Simulation summary

According to r²SCAN+rVV10, tetraindium tritelluride (In₄Te₃) (Pnnm, #58) has a V/N of 32.1 Å³ per atom. Measurements on In4Te3 (Pnnm) find a volume of 31.62 Å³/atom (diffraction). According to r2SCAN, Ti2AlC (R-3m) has a V/N of 13.9 Å³ per atom. According to r2SCAN, aluminium tetraoxycarbide (Al₄CO₄) (Cmc2₁, #36) has a V/N of 12.4 Å³ per atom. Experimentally, Al4CO4 (Cmc21) has a volume of 12.46 Å³/atom (diffraction). According to r²SCAN+rVV10, YCoB (P4/nmm) has a V/N of 15.6 Å³ per atom.